{"formula": "B2 ruthenium monoaluminide", "case": "+1% biaxial strain parallel to (110)", "xc": "vdW-DF-cx", "cell volume per atom [A^3/atom]": 14, "experimental value": "unstrained RuAl (Pm-3m): volume = 13.39 Å³/atom (diffraction)"}
{"formula": "Hf2PbAs3", "sg": "P-4m2", "xc": "PBEsol", "cell volume per atom [A^3/atom]": 20}
{"formula": "Cd4SSe3", "sg": "Pm, No. 6", "case": "+1.6% biaxial strain parallel to (001)", "xc": "HSE06", "cell volume per atom [A^3/atom]": 29}
{"formula": "BaSr2Ca2O5", "sg": "C2/m, No. 12", "xc": "LDA", "cell volume per atom [A^3/atom]": 16}
{"formula": "AuSbS2", "sg": "Pnma, No. 62", "xc": "rVV10", "cell volume per atom [A^3/atom]": 25}
{"formula": "Mg2Cd2Hg2TeS5", "sg": "C2, No. 5", "case": "ε_[010] = -3%, uniaxial", "xc": "HSE06", "cell volume per atom [A^3/atom]": 26}
{"formula": "Ba2TiTaO6", "sg": "P4/mmm, No. 123", "xc": "SCAN+rVV10", "cell volume per atom [A^3/atom]": 13}
{"formula": "YZnAsO", "sg": "R-3m, No. 166", "xc": "r²SCAN", "cell volume per atom [A^3/atom]": 17}
{"formula": "xenon(II) fluoride", "sg": "I4/mmm, No. 139", "case": "under an applied pressure of 6 GPa", "xc": "r2SCAN+D3(BJ)", "cell volume per atom [A^3/atom]": 17}
{"formula": "ZrTiGeSi3", "sg": "C2, No. 5", "xc": "r²SCAN", "cell volume per atom [A^3/atom]": 16}
{"formula": "TiRuV2N4", "sg": "P3m1", "xc": "r²SCAN", "cell volume per atom [A^3/atom]": 11}
{"formula": "Ag3AuSe2", "sg": "R-3m", "xc": "MS1", "cell volume per atom [A^3/atom]": 29, "experimental value": "Ag3AuSe2 (I4132): volume = 20.62 Å³/atom (diffraction)"}
{"formula": "palladium", "case": "-1.6% biaxial strain parallel to (110)", "xc": "PET-OMat-S (machine-learned potential)", "cell volume per atom [A^3/atom]": 15, "experimental value": "unstrained Pd (Fm-3m): volume = 14.75 Å³/atom (diffraction)"}
{"formula": "In3GaP2Sb2", "sg": "Cm, No. 8", "xc": "OFR2", "cell volume per atom [A^3/atom]": 28}
{"formula": "CdMg4SSe4", "sg": "Imm2, No. 44", "xc": "r²SCAN", "cell volume per atom [A^3/atom]": 26}
{"formula": "Ni3Sn", "sg": "P63/mmc, No. 194", "case": "-0.8% biaxial strain parallel to (0001)", "xc": "vdW-DF3-opt1", "cell volume per atom [A^3/atom]": 12, "experimental value": "unstrained Ni3Sn (P63/mmc): volume = 12.89 Å³/atom (diffraction)"}
{"formula": "Cd3Zn3SeTe5", "sg": "P3m1", "case": "at 1.5 GPa", "xc": "HSE06", "cell volume per atom [A^3/atom]": 30}
{"formula": "Ge7Si5C2", "sg": "R3m, No. 160", "xc": "r2SCAN+SOC", "cell volume per atom [A^3/atom]": 19}
{"formula": "In5As2Sb3", "sg": "R3m, No. 160", "case": "+0.75% biaxial strain parallel to (11-20)", "xc": "r²SCAN", "cell volume per atom [A^3/atom]": 33}
{"formula": "TiFeCoSi", "sg": "F-43m, No. 216", "case": "+0.75% biaxial strain parallel to (001)", "xc": "r²SCAN", "cell volume per atom [A^3/atom]": 12}
{"formula": "WNi", "sg": "Pmma", "xc": "vdW-DF2", "cell volume per atom [A^3/atom]": 14}
{"formula": "Lu2CS", "sg": "P63/mmc", "xc": "PET-MAD-S 1.6 (machine-learned potential)", "cell volume per atom [A^3/atom]": 17}
{"formula": "chalcopyrite magnesium germanium diarsenide", "case": "under an applied pressure of 2 GPa", "xc": "HISS+SOC", "cell volume per atom [A^3/atom]": 24}
{"formula": "Be2Zn3CdS4Te2", "sg": "P1", "xc": "r²SCAN", "cell volume per atom [A^3/atom]": 21}
{"formula": "LaSb2O4I", "sg": "P4/mmm, No. 123", "xc": "MACE-MPA-0 (machine-learned potential)", "cell volume per atom [A^3/atom]": 19}
{"formula": "MgZnO2", "sg": "I41/amd, No. 141", "case": "under an applied pressure of 7.5 GPa", "xc": "PBEsol", "cell volume per atom [A^3/atom]": 9}
{"formula": "Ti6GaSb", "sg": "Pm-3, No. 200", "xc": "LDA", "cell volume per atom [A^3/atom]": 16}
{"formula": "CsRbK2OI2", "sg": "I4mm, No. 107", "xc": "N12", "cell volume per atom [A^3/atom]": 39}
{"formula": "rubidium hexabromotellurate(IV)", "sg": "I4/m, No. 87", "xc": "LDA", "cell volume per atom [A^3/atom]": 32}
{"formula": "Nb11Os", "sg": "Immm", "xc": "r²SCAN", "cell volume per atom [A^3/atom]": 18}
{"formula": "Ga4CO4", "sg": "I-4, No. 82", "xc": "GFN1-xTB (tight binding)", "cell volume per atom [A^3/atom]": 14}
{"formula": "ZnCd3S4", "sg": "Pm-3m, No. 221", "xc": "LDA", "cell volume per atom [A^3/atom]": 18}